Compound & Space group & Theory & Formation energy [eV atom⁻¹] & experiment \\
\hline
Nb3N5 & Cmcm & r²SCAN & -1.07 & - \\
ordered BiI1.5Cl1.5 & C2/c & LDA & -0.77 & - \\
Ba2Be2HfO6 & C222 & r²SCAN & -3.22 & - \\
K2NaInAs2 & Ibam & HSEsol & -0.58 & - \\
AgAsSe & Pnma & r2SCAN+rVV10 & -0.06 & - \\
ZnCrVO4 & Imma & r²SCAN & -2.33 & - \\
aluminium nitride & P42/mnm & r²SCAN & -1.60 & AlN (P63mc): formation enthalpy = -76.47 kcal/mol, or -1.658 eV/atom (single crystal, 298.15 K, direct nitridation calorimetry) \\
PrFeO3 & I4/mmm & r²SCAN & -2.66 & PrFeO3 (Pnma): formation enthalpy = -1365 kJ/mol (compiled experimental thermochemistry) \\
YPd2Ge & Pnma & r²SCAN & -0.94 & - \\
KURuO6 & F-43m & r2SCAN+U & -2.21 & - \\
Rb2OsTaO6 & Imma & r²SCAN & -2.09 & - \\
Zr4TiSn2Sb2 & C2221 & r²SCAN & -0.66 & - \\